Formula	Symmetry	Case	Functional	Remark	Result	lab value
NaLaVO4	I4mm	+1.8% shear strain between [001] and [100]	SevenNet-l3i5 (machine-learned potential)	-	energy relative to the unstrained cell 0.620 meV/atom; shear stress 0.842 GPa	-
AlInSb2	R3m	-	PBE+D3	-	energy relative to the P-4m2 order 7.945 meV/atom	-
luzonite-type Ga0.75Al0.25As	-	+2.4% biaxial strain in the (001) plane	mBJ	-	computed smallest direct gap 1.398 eV	Ga0.75Al0.25As (alloy, F-43m): band gap = 1.81 eV (film, 300 K, direct, reflectivity)
ordered InP0.2As0.4Sb0.4	Cm	-2.4% biaxial strain in the (010) plane	DFT (PBEsol)	-	lattice constant a 14.23 Å; lattice constant b 4.485 Å; lattice constant c 10.50 Å; density 5.687 g/cm³; mean distance to the nearest neighbour 2.612 Å; shortest distance from As to its first shell of neighbours 2.597 Å	-
ordered GeS0.25Se0.75	Pm	-1.5% uniaxial strain along [010]	DFT-LDA	-	computed band gap 0.7 eV	GeS0.25Se0.75 (alloy, Pnma): band gap = 1.27 eV (nanostructure, diffuse reflectance)
calcium selenate (CaSeO4)	P6222	-	PW91	-	mean electron effective mass 0.59 m_e	-
WMoAsP	Pmm2	+3% uniaxial strain along [010]	DFT (PBE)	-	volume 16 Å³/atom	-
Hf3Ti4N7	R-3m	-0.8% biaxial strain in the (0001) plane	DFT (PBE)	-	computed band gap 0.0 eV	-
Pt3Co5Si8	Cm	-	r2SCAN meta-GGA	doubtful: it includes the strain energy of another functional's geometry	formation energy -0.5 eV/atom	-
diamond (carbon)	-	+1% biaxial strain in the (001) plane	DFT (PBEsol)	without LO-TO splitting	highest zone-center phonon frequency 1290 cm-1	unstrained C (diamond, Fd-3m): highest zone-centre phonon = 1332 cm⁻¹ (single crystal, T2g, Raman)
ZrTi2Pb2Sn2	Fmmm	-	DFT (PBEsol)	-	density of states within about 0.2 eV of the Fermi level 0.807 states/eV per atom	-
TaVN2	Imm2	-3% uniaxial strain along [010]	PET-OMAD-S (machine-learned potential)	-	energy relative to the unstrained cell 19.16 meV/atom; uniaxial stress, positive in tension -21.93 GPa	-
KLaTi2O6	Fm-3m	-	DFT-LDA	-	density 5.374 g/cm³; mean distance to the nearest neighbour 2.085 Å	-
Se	P3121	+2% biaxial strain in the (0001) plane, other dimensions held	PBE+D3(BJ)	without LO-TO splitting	highest zone-center phonon frequency 204 cm-1	unstrained Se (trigonal, P3121): highest zone-centre phonon = 237 cm⁻¹ (A1 mode, Raman scattering)
InGaAl4Sb6	P3m1	-0.8% biaxial strain in the (0001) plane	DFT (PBE)	-	computed smallest direct gap 0.196 eV	-
Sn2SiGe3	Cm	+1% uniaxial strain along [010]	r2SCAN meta-GGA	-	volume 26 Å³/atom	-
niobium phosphide (NbP)	Fm-3m	-	DFT (PBEsol)	-	volume 16 Å³/atom	-
CoZnGe4	I4/mcm	-	DFT (PBE)	-	lattice constant a 6.140 Å; lattice constant c 10.38 Å	-
PdAu3	P-6m2	-	EAM (force field)	-	volume 16 Å³/atom	-
BaPbTeSe	R3m	+0.5% uniaxial strain along [0001]	DFT (PBE)	-	energy relative to the unstrained cell 0.087 meV/atom; uniaxial stress, positive in tension 0.170 GPa	-
ordered Ge0.5Si0.5O2	I41md	-	r2SCAN meta-GGA	doubtful: it includes the strain energy of another functional's geometry	formation energy -2.3 eV/atom	-
ZnTa2O6	P42/mnm	-	HSE06 hybrid DFT	-	computed band gap 4.4 eV	ZnTa2O6 (Pbcn): band gap = 4.36 eV
Y2GeSiO7	Cm	-1% biaxial strain in the (001) plane	DFT (PBEsol)	-	lattice constant a 6.845 Å; lattice constant b 8.952 Å; lattice constant c 4.895 Å; density 4.414 g/cm³; mean distance to the nearest neighbour 1.780 Å; shortest distance from O to its first shell of neighbours 1.635 Å	-
TaVO4	P-421m	-	DFT (PBE)	-	density of states within about 0.4 eV of the Fermi level 0.317 states/eV per atom; spin polarisation near the Fermi level 97.69 %; largest spin moment on one atom 1.720 μB	-
Ge2CO2	I-4m2	-	PBE+D3(BJ)	-	formation energy -0.7 eV/atom	-
GeSn2N4	Pm	-	optB88-vdW	-	volume 16 Å³/atom	-
PtPdSn8	C222	+2% uniaxial strain along [100], other dimensions held	DFT (PBEsol)	-	density of states within about 0.2 eV of the Fermi level 0.344 states/eV per atom; energy relative to the unstrained cell 2.903 meV/atom; uniaxial stress, positive in tension 2.326 GPa	-
Cs2NaCl3	P-3m1	-	DFT (PBEsol)	without LO-TO splitting	highest zone-center phonon frequency 181 cm-1	-
LiSrLaZr3O9	P3m1	-	DFT (PBE)	-	mean electron effective mass 1.30 m_e	-
GePbC2	R3m	-	DFT (PBE)	-	volume 18 Å³/atom	-
Ga2AlAs3	Cm	-	DFT (PBEsol)	-	mean electron effective mass 0.05 m_e	-
ordered In0.5Ga0.5P	P3m1	on the lattice of InGaAs2	DFT (PBE)	doubtful: the gap is so narrow that the bands may be crossed or inverted	computed band gap 0.1 eV	unstrained In0.5Ga0.5P (alloy, F-43m): band gap = 1.9 eV (298 K, direct, random alloy (disordered Ga/In))